[r²SCAN0] Al4Ga4SeSTe10 (space group No. 1) (remark: doubtful): theoretical band gap = 1.76 eV
[HSE] NbMn (space group Pm-3m): theoretical band gap = 0.00 eV
[DFT-LDA] IrPtCo6Ni2 (space group No. 6): theoretical band gap = 0.00 eV
[HSEsol+SOC] Au2Cu3, (001) film, thickness: approx. 15 Å: theoretical band gap = 0.00 eV
[DFT-LDA] CoCl3 (space group No. 12), sheet, 2-layer-thick film: theoretical band gap = 0.90 eV
[r²SCAN] Ba2La4Sb3O2 (space group I4/mmm), (101) surface, 14.5 Å film: theoretical band gap = 0.00 eV
[HSE] Mg2Ni3As (space group No. 194): theoretical band gap = 0.00 eV
[HSE] Fe3Pt2Pd (space group P4/mmm), (110) surface, 7.6 Å film: theoretical band gap = 0.00 eV
[PBEsol+DMFT] Fe6Co (space group No. 139), (110)-oriented surface, d_slab = 4.0 Å: theoretical band gap = 0.00 eV
[HSE] LaCo2AsN (space group No. 63): theoretical band gap = 0.00 eV; vs expt.: band gap 0 eV (metallic, no gap)
[r²SCAN+D3(BJ)-ATM] HfSn4S9Se (space group Cm), sheet, 2 layers: theoretical band gap = 0.93 eV
[HSE] SrRhNiGa2 (space group I-4m2), (100) surface, 6.2 Å film: theoretical band gap = 0.00 eV